Computed values

Task: estimate the r2SCAN meta-GGA result for CoSi₂ (I4/mmm, tetragonal) (at 4 GPa).
Answer: average DOS within approximately ±0.2 eV of the Fermi level 0.277 states/eV per atom and avg. Fermi velocity v_F 7.033 10⁵ m/s

Experimentally, Li8SiO6 (P63cm) has a volume of 9.03 Å³/atom (diffraction).
Q: What does DFT (PBEsol) give for Li₈SiO₆ (P6₃cm, hexagonal)?
A: The atomic volume is 8.9 Å3/atom.

Task: estimate the DFT (PBE) result for BaSrTa2O6 (P4/mmm).
Answer: atomic volume 13.6 Å3/atom

Q: What does SevenNet-l3i5 (machine-learned potential) give for TaNb₂P₃ (I4/mmm, tetragonal) (remark: doubtful: it relaxed to a cell whose proportions differ from the given one's by over 8%)?
A: The bulk modulus B is 139 GPa.

Q: What does DFT (PBEsol) give for ZrMoN₂ (P3̄m1, trigonal) (at 5 GPa) (remark: doubtful)?
A: The average DOS within approximately ±0.2 eV of the Fermi level is 0.314 states/eV per atom.

Task: estimate the DFT (PBE) result for Sn₂Al (I4/mmm, tetragonal) (under uniaxial strain of -3% in the [110] direction).
Answer: average DOS within approximately ±0.2 eV of the Fermi level 0.533 states/eV per atom and axial stress under uniaxial loading (tensile positive) 0.325 GPa

Q: What does DFT (PBEsol) give for SiGe3 (Cm)?
A: The D_calc is 4.604 g/cm³, the mean nearest-neighbour (NN) spacing is 2.418 Å, the a-axis length is 13.17 Å, the lattice parameter b is 3.975 Å, the length of lattice vector c is 11.24 Å and the lattice parameter β (conventional cell) is 115.2 deg.

Q: What does DFT-LDA give for Ti4S4Se3Te (P3m1) (remark: doubtful)?
A: The average DOS within approximately ±0.4 eV of the Fermi level is 0.555 states/eV per atom.

Measurements on Ga0.75Al0.25As (alloy, F-43m) find a band gap of 1.81 eV (film, 300 K, direct, reflectivity).
Q: What does DFT (PBEsol) give for Ga3AlAs4 (Cc)?
A: The calculated band gap E_g is 0.70 eV.

In experiments on unstrained Fe3Sn (P63/mmc), the ordered moment is 2.2 μB (for Fe, saturation magnetisation).
Q: What does r2SCAN meta-GGA give for D019 Fe3Sn (P63/mmc) (+1% biaxial strain in the (0001) plane)?
A: The average DOS within approximately ±0.2 eV of the Fermi level is 0.571 states/eV per atom, the spin polarization ratio near the Fermi energy is -33.81 % and the maximum local spin moment is 2.731 Bohr magnetons.

Task: estimate the DFT-LDA result for RbAlO₂ (Fd3̄m, cubic) (keeping the CsAlO₂ lattice).
Answer: bulk modulus B 91 GPa

Task: estimate the DFT (PBEsol) result for MgZnO₂ (Cm, monoclinic) (Cm ordering, 44% unlike pairs).
Answer: ΔE relative to the Cm ordered structure (56% unlike pairs) 1.258 meV per atom

In the lab, TiO2 (P42/mnm) shows a volume of 10.40 Å³/atom (diffraction).
Task: estimate the PET-OMAD-S (machine-learned potential) result for TiO₂ (P4₂/nmc, tetragonal).
Answer: atomic volume 9.6 Å3/atom

Task: estimate the DFT (PBEsol) result for CaHfAsBr (Pmm2, orthorhombic).
Answer: enthalpy of formation -0.79 eV/atom

Task: estimate the DFT (PBE) result for MgSnSSe (R3m, rhombohedral).
Answer: atomic volume 23.3 Å3/atom

Q: What does DFT (PBE) give for CoRuSi₂ (P4/mmm, tetragonal)?
A: The calculated band gap E_g is 0.00 eV.

When unstrained TiAu (orthorhombic Pmma) is measured, the ordered moment is 0.15 μB (for Ti, neutron diffraction).
Task: estimate the DFT (PBEsol) result for TiAu (Pm3̄m, cubic) (keeping the TiPt lattice).
Answer: average DOS within approximately ±0.2 eV of the Fermi level 1.507 states/eV per atom, avg. Fermi velocity v_F 3.006 10⁵ m/s, spin polarization ratio near the Fermi energy 12.12 % and maximum local spin moment 0.226 Bohr magnetons

Q: What does LAK give for Ta₆CN₂ (P312, trigonal) (under uniaxial strain of -1.2% in the [0001] direction)?
A: The calculated band gap E_g is 0.00 eV.

Task: estimate the MACE-MPA-0+D3(BJ) (machine-learned potential) result for LaPb2NbO6 (Amm2).
Answer: minimum optical phonon frequency ω_min at the Γ point (imaginary modes negative) 48.26 cm⁻¹

Task: estimate the r2SCAN meta-GGA result for CuNi (P4/mmm, tetragonal).
Answer: calculated band gap E_g 0.00 eV

Task: estimate the DFT (PBEsol) result for Ta2Cr3NbC6 (Pmmm) (-0.75% uniaxial strain along [010]) (remark: doubtful).
Answer: average DOS within approximately ±0.4 eV of the Fermi level 0.545 states/eV per atom

Task: estimate the DFT-LDA result for In₂GaAlN₄ (Pm, monoclinic) (under uniaxial strain of +2% in the [010] direction).
Answer: calculated smallest direct gap 0.616 eV

Task: estimate the revTPSS result for WReO₆ (Cmmm, orthorhombic).
Answer: average DOS within approximately ±0.4 eV of the Fermi level 0.211 states/eV per atom

Task: estimate the DFT (PBEsol) result for GeSi₅N₈ (Pm, monoclinic) ((001) in-plane biaxial strain of -0.8%).
Answer: strain energy 1.918 meV per atom and average of the two in-plane principal stresses (tension taken as positive) -3.535 GPa

Experimentally, unstrained CdS (hexagonal, P63mc) has a = 4.14, c = 6.71 Å and a density of 4.8 g/cm³.
Task: estimate the DFT (PBEsol) result for wurtzite CdS (P6₃mc, hexagonal) ((0001) in-plane biaxial strain of +2.4%).
Answer: a-axis length 4.229 Å, length of lattice vector c 6.564 Å, D_calc 4.720 g/cm³, mean nearest-neighbour (NN) spacing 2.544 Å, minimum distance from Cd to its nearest neighbors 2.544 Å and longest Cd bond length in the first coordination shell 2.551 Å

Q: What does DFT-LDA give for SiSn (F4̄3m, cubic)?
A: The atomic volume is 25.9 Å3/atom.

Task: estimate the r2SCAN+rVV10 result for FeTe (P4/nmm, tetragonal) (keeping the FeSe lattice).
Answer: net magnetization 1.05 μB per atom

In experiments on SnO2 (rutile, P42/mnm), the bulk modulus is 203 GPa.
Q: What does MACE-MPA-0 (machine-learned potential) give for fluorite-type SnO2 (Fm-3m)?
A: The bulk modulus B is 224 GPa.

Task: estimate the CHGNet 0.3.0 (machine-learned potential) result for GaAlN₂ (P3m1, trigonal) ((112̄0) in-plane biaxial strain of -2.4%).
Answer: atomic volume 10.9 Å3/atom

Task: estimate the MACE-MPA-0 (machine-learned potential) result for Na₃H₆NbO₇ (R3, rhombohedral).
Answer: VRH shear modulus G 18.85 GPa, Young's modulus (Voigt–Reuss–Hill average) 48.60 GPa, c11 58.24 GPa, c12 24.95 GPa, c13 24.66 GPa and c33 85.29 GPa

Q: What does HSEsol give for a freestanding sheet of Hf₄TiSnS₁₂?
A: The calculated band gap E_g is 1.26 eV.

Task: estimate the r2SCAN meta-GGA result for Mg₄HfTiO₈ (P222₁, orthorhombic) ((001) in-plane biaxial strain of +2.4%).
Answer: atomic volume 11.4 Å3/atom